Calculated properties

Q: What does vdW-DF-C09 give for rhombohedral RhCdBr6 (No. 148)?
A: The density of electronic states g(E) within roughly 0.2 eV on either side of the Fermi level is 0.657 states/eV per atom.

As measured, unstrained Ta3B4 (Immm) has a volume of 10.30 Å³/atom (diffraction).
Q: What does DFT (PBEsol) give for orthorhombic Ta3B4 (No. 71) (+0.75% [001] uniaxial strain)?
A: The volume per atom is 10.3 A^3/atom.